| Compound | Space group | Functional | Calculated band gap [eV] | measured |
|---|---|---|---|---|
| MnZn₂As₂ | Ibam | r²SCAN | 0.7 | - |
| GaCl2F | P-1 | r²SCAN+rVV10 | 3.3 | - |
| PbSnSe₃ | P2₁/m | r²SCAN+rVV10 | 0.5 | - |
| RbKS₂ | P6̄2m | r²SCAN+rVV10 | 1.8 | - |
| ScV2O6 | Cm | r²SCAN+U | 0.7 | - |
| Cu₄O₃ | I4̄3d | r²SCAN | 0.0 | Cu4O3 (I41/amd): band gap 1.34 eV (film, UV-visible transmission) |
| CrNbO₅ | P4/nmm | r²SCAN+U+rVV10 | 0.0 | - |
| FeVO4 | Cmcm | HSE | 3.4 | FeVO4 (P-1): optical gap 2.1 eV |
| CdTiN₂ | I4₁/amd | HSE | 0.8 | - |
| Mn₂Sc₂S₅ | P2/m | r²SCAN+rVV10 | 1.1 | - |
| Co3RhPt2 | R32 | r²SCAN | 0.0 | - |
| La₂VO₅ | P2₁2₁2₁ | r²SCAN+U | 1.0 | - |
| MgVO₂ | R3̄m | r²SCAN+U | 2.4 | - |
| NaCuMn₃Se₄ | P4̄3m | HSE | 2.8 | - |
| InAl₃N₄ | Cm | G0W0 with spin-orbit coupling | 4.0 | - |
| Fe₂MoO₆ | C2/c | r²SCAN+U | 2.1 | - |